| Formula | Symmetry | System | Theory | Remark | Result | measured |
|---|---|---|---|---|---|---|
| L12 FePd3 | Pm-3m | - | HSE03 | - | calculated energy band gap 0.00 eV | band gap 0 eV (a metal, no gap) |
| Ru2Cl5I | Amm2 | neutral Xe interstitial, 32-atom cell | MVS | - | electronic density of states near the Fermi level (within about 0.4 eV) 0.625 states/eV per atom | - |
| Ga1 In2 P2 Sb1(1 0 0) | #119 | slab thickness = 6.3 Å | SCAN+rVV10 | - | calculated energy band gap 0.00 eV | - |
| rutile tungsten dioxide(1 0 1) | #136 | slab thickness = 7.1 Å | hybrid DFT (HSE06) | doubtful: it includes the strain energy of another functional's geometry | γ<sub>surf</sub> 1.51 J/m² | - |
| AgCuIn2Te4 | I-42m | (100) surface, 12.6 Å film | DFT (r2SCAN) | - | IP 5.29 eV | - |
| Ti3Si5C8 | Cm | P substituting for Si (site 5 of 5), 1 in 10 | DFT (PBEsol) | - | substitution energy E<sub>sub</sub> 0.73 eV | - |
| Cd1 Mg2 Se4 Zn1 | #156 | neutral interstitial oxygen atom, cell size N<sub>atoms</sub> = 32 | DFT (r2SCAN) | - | maximum displacement of a host atom from its unrelaxed position 0.761 Å | - |
| Ge3 Si1 Ti1 W1 | #5 | neutral germanium vacancy (next to 7 Ge, 2 Si, 2 Ti and 3 W), cell size N<sub>atoms</sub> = 36 | HISS | - | electronic density of states near the Fermi level (within about 0.4 eV) 0.265 states/eV per atom | - |
| Co7Pt6 | R-3m | (10-11) surface, 12.1 Å film | DFT (r2SCAN) | - | total magnetic moment per atom 1.25 Bohr magnetons per atom | - |
| MnB (manganese monoboride) | #63 | substitutional rhenium on the manganese site, on 1 of 12 sublattice sites | DFT (r2SCAN) | - | unit cell dimension a 3.001 Å; unit-cell parameter b 7.742 Å; cell parameter along the c axis 2.957 Å; average of the 7 shortest interatomic distances from the doping site 2.230 Å; change in average atomic volume 2.962 % | - |
| TiTaMoRu | F-43m | Sc substituting for Ta, 1 in 8 | hybrid DFT (HSE06) | - | substitution energy E<sub>sub</sub> 1.36 eV | - |
| Ag2 Al1 Pd3 | #12 | neutral palladium vacancy (13-fold site), 36-atom supercell, elemental reference states | PET-MAD-S 1.6 (machine-learned potential) | - | E<sub>f</sub> 1.42 eV | - |
| Bi2 Hf2 Pd1 Ru1(0 1 0) | #122 | slab thickness = 4.5 Å | hybrid DFT (HSE06) | doubtful: it includes the strain energy of another functional's geometry | γ<sub>surf</sub> 1.28 J/m² | - |
| Cd2Hg3Se2Te3 | Cm | - | CAM-B3LYP | - | calculated largest energy gap near the Fermi level 2.365 eV; calculated ε(lowest unoccupied) − ε(highest occupied) 2.365 eV | - |
| Zr2IrZn | P21/m | (010) surface, 8.6 Å film | DFT (PBEsol) | - | electronic density of states near the Fermi level (within about 0.2 eV) 0.715 states/eV per atom | - |
| Al1 Cu2 Pd1(1 1 0) | #216 | slab thickness = 6.3 Å | TM | - | work function φ 4.82 eV | - |
| Cu3 Nb2 O8(0 0 1) | #2 | slab thickness = 17.3 Å | DFT (r2SCAN) | not the ground state | calculated energy band gap 0.77 eV | Cu3 Nb2 O8 (P-1): band gap 2.5 eV (film, 145 nm, 295 K, UV-vis absorption edge) |
| GaAl2N2P | P3m1 | (11-20) surface, 10.0 Å film | HISS | doubtful: it includes the strain energy of another functional's geometry | γ<sub>surf</sub> 0.65 J/m² | - |
| La1 Mg1 Sn1 | #129 | neutral interstitial carbon atom, 24-atom supercell, elemental reference states | DFT (r2SCAN) | - | E<sub>f</sub> 1.08 eV | - |
| Br2 Hg1 O2 Sr2 | #12 | substitutional indium on the mercury site, on 1 of 4 sublattice sites | DFT-LDA | - | net spin magnetization integrated over the cell 0.926 μB; maximum local spin moment 0.321 μB | - |
| Al1 Cu2 Ga5 La2 | #38 | - | r²SCAN+D3(BJ)-ATM+SOC | - | volume per atom 18.9 Å³ per atom | - |
| Cs3RbSc4S8 | R3m | - | DFT (PBEsol) | - | volume per atom 24.6 Å³ per atom | - |
| Ag3 P1 Se4 | #31 | substitutional indium on the silver site (site 2 of 2), on 1 of 12 sublattice sites | DFT (PBEsol) | - | substitution energy E<sub>sub</sub> 0.10 eV | - |
| Bi1 Co3 La3(0001) | #176 | slab thickness = 6.3 Å | DFT (PBEsol) | - | electronic density of states near the Fermi level (within about 0.2 eV) 0.740 states/eV per atom; maximum local spin moment 0.000 μB | - |
| Ca5 Ge3 H1 | #140 | neutral germanium vacancy (9-fold site), cell size N<sub>atoms</sub> = 36 | SOGGA11 | - | electronic density of states near the Fermi level (within about 0.4 eV) 0.420 states/eV per atom | - |
| Ho1 K1 S2 | #166 | - | HSEsol | not the ground state | total magnetic moment per atom 1.00 Bohr magnetons per atom | - |
| Co1 Y2 Zn1(1 1 0) | #123 | slab thickness = 4.8 Å | DFT (PBEsol) | - | total magnetic moment per atom 0.00 Bohr magnetons per atom | - |
| cadmium metagermanate perovskite | - | substitutional gallium on the germanium site, on 1 of 8 sublattice sites | DFT (PBEsol) | - | substitution energy E<sub>sub</sub> 0.99 eV | - |
| Au1 In1 Mg1 | - | (110) film, film thickness ~9 Å | PBEsol+D3(BJ) | - | electronic density of states near the Fermi level (within about 0.2 eV) 0.390 states/eV per atom | - |
| Fe2 Ir1(1 1 0) | #12 | slab thickness = 10.5 Å | HISS | - | calculated energy band gap 0.00 eV | - |
| Co1 Ir1 Si2 Sr2 | #115 | substitutional ruthenium on the iridium site, on 1 of 4 sublattice sites | AM05 | doubtful: it includes the strain energy of another functional's geometry | substitution energy E<sub>sub</sub> 0.62 eV | - |
| Co4 Nb1 W1 | #164 | substitutional titanium on the niobium site, on 1 of 6 sublattice sites | r²SCAN+SOC | - | electronic density of states near the Fermi level (within about 0.4 eV) 1.416 states/eV per atom | - |